DFT results

Ba1 Bi1 O6 Sb1 Sr1 (R3, No. 146), electron carriers by HSE06 + spin-orbit coupling -> thermopower S with 1e+18 carriers/cm³ at room temperature -490 uV/K, thermopower S with 1e+19 carriers/cm³ at room temperature -294 uV/K, thermopower S with 1e+20 carriers/cm³ at room temperature -122 uV/K, thermopower S with 1e+21 carriers/cm³ at room temperature -48 uV/K
bismuth magnesium oxide BiMg2O4 (Fd-3m, No. 227) by r2SCAN meta-GGA -> root-mean-square displacement of Bi along one axis at 298 K 0.072 Å, root-mean-square displacement of Mg along one axis at 298 K 0.079 Å, root-mean-square displacement of O along one axis at 298 K 0.086 Å
calcium tin telluride CaSn5Te6 (C2/m, No. 12), hole carriers by HSE06 + spin-orbit coupling -> thermopower S with 1e+18 carriers/cm³ at 900 K 219 uV/K, thermopower S with 1e+19 carriers/cm³ at 900 K 379 uV/K, thermopower S with 1e+20 carriers/cm³ at 900 K 225 uV/K, thermopower S with 1e+21 carriers/cm³ at 900 K 88 uV/K
Hg2Cr2O8·H2O (C2/c, No. 15), hole carriers by r2SCAN + spin-orbit coupling (remark: The holes are so heavy that they may hop rather than move in bands, which the calculation assumes) -> thermopower S with 1e+18 carriers/cm³ at 900 K 807 uV/K, thermopower S with 1e+19 carriers/cm³ at 900 K 609 uV/K, thermopower S with 1e+20 carriers/cm³ at 900 K 410 uV/K, thermopower S with 1e+21 carriers/cm³ at 900 K 211 uV/K
lithium tantalum niobium oxide Li4Ta3NbO12 (R3, No. 146) by r2SCAN meta-GGA -> binding energy E_b of the Frohlich hole polaron 405 meV, binding energy E_b of the Frohlich electron polaron 284 meV
As1 F6 Rb1 (R-3, No. 148), electron carriers by r2SCAN + spin-orbit coupling -> highest power factor normalised by the relaxation time at room temperature 3.8 ×10¹⁰ W/(m K² s), highest power factor normalised by the relaxation time at 600 K 9.8 ×10¹⁰ W/(m K² s), highest power factor normalised by the relaxation time at 900 K 16 ×10¹⁰ W/(m K² s)
TiTaN2 (P4/mmm) by r2SCAN meta-GGA -> Raman efficiency of the strongest peak 0 ×10⁻⁹ per cm per sr, summed Raman efficiency ΣS_i (all peaks) 0 ×10⁻⁹ per cm per sr
manganese scandium gallium sulfide MnScGaS4 (Pnma, No. 62) by r2SCAN meta-GGA -> isochoric specific heat capacity (298 K) 0.531 kJ/(kg K)
indium telluride InTe (P-6m2, No. 187), at 300 K by r2SCAN+rVV10 -> lattice thermal conductivity along the a axis 7.1 W m-1 K-1, lattice thermal conductivity κ_l in the b direction 7.1 W m-1 K-1, phonon thermal conductivity parallel to c 1.1 W m-1 K-1; vs experiment: InTe (I4/mcm): thermal conductivity 1 W/(m K) (300 K), thermal conductivity 1.2 W/(m K) (single crystal, along c, 300 K, less the electrons' part, PPMS thermal transport option)
bismuth magnesium oxide Bi2Mg4O9 (P-3c1, No. 165), at 600 K by r2SCAN meta-GGA -> phonon frequency below which 50% of the heat is carried for a grain size of 100 nm 64 cm^-1, phonon frequency below which 90% of the heat is carried for a grain size of 100 nm 215 cm^-1
Cu2ZnSnSeS3 (P1), at 300 K by r2SCAN meta-GGA -> phonon frequency at which cumulative κ_lat reaches 50% of the total 32 cm^-1, phonon frequency at which cumulative κ_lat reaches 90% of the total 61 cm^-1
indium gallium fluoride InGaF6 (R-3, No. 148), at 600 K by r2SCAN meta-GGA -> median free path of the heat carriers 10 nm, median phonon group velocity (heat-carrying modes) 3.0 km/s, median τ of heat-carrying phonons 3.2 ps